Computed values

With HSE06, we obtain for orthorhombic lanthanum zinc silicide (LaZnSi) (space group Imma, no. 74) (remark: doubtful: it includes the strain energy of another functional's geometry) a ΔH_f of -0.6 eV per atom.
With SCAN, we obtain for tetragonal cobalt platinum palladium silicide (Co₂PtPdSi₂) (space group P4mm, no. 99) an average DOS within approximately ±0.2 eV of the Fermi level of 0.682 states/eV per atom.
Calculations on hexagonal B1 Mo2 Si1 (space group P6₃/mmc, no. 194) with PET-OMat-S (machine-learned potential) yield an average volume per atom of 13 Å³/atom.
Calculations on KBe2BO3F2 (space group R32) with PET-MAD-S 1.6 (machine-learned potential) yield an average volume per atom of 12 Å³/atom. As measured, it has a volume of 11.78 Å³/atom (diffraction).
With HSE06, we obtain for rhombohedral palladium platinum selenide (Pd₂PtSe₆) (space group R3̄, no. 148) an average DOS within approximately ±0.4 eV of the Fermi level of 0.269 states/eV per atom.
With HSE06, we obtain for hcp metallic rhodium (space group P6₃/mmc, no. 194) (at 4 GPa) (remark: doubtful) a Fermi velocity averaged over the Fermi surface of 4.837 10⁵ m/s.
Calculations on Al3Ga2NPAs3 (space group Cm) with evGW0@r2SCAN yield a calculated E_gap of 1.4 eV.
Calculations on rhombohedral calcium lanthanum tantalum selenide (Ca₂LaTaSe₆) (space group R3̄, no. 148) with PET-OMat-S (machine-learned potential) yield a minimum optical phonon frequency ω_min at the Γ point (imaginary modes negative) of 33.15 cm-1.
With PET-MAD-S 1.6+D3(BJ) (machine-learned potential), we obtain for monoclinic Bi6 S2 Se2 Te5 (space group C2/m, no. 12) a ΔH_f of -0.4 eV per atom.
With MACE-MPA-0 (machine-learned potential), we obtain for CdInAsS (space group R3m) a bulk modulus B_0 of 53 GPa.
With HSE06, we obtain for cubic strontium barium oxide (Sr₃BaO₄) (space group Pm3̄m, no. 221) a calculated lowest direct bandgap of 3.915 eV.
With r²SCAN, we obtain for LiNb3O8 (space group C2/c) a conduction-band effective mass of 1.53 m_0.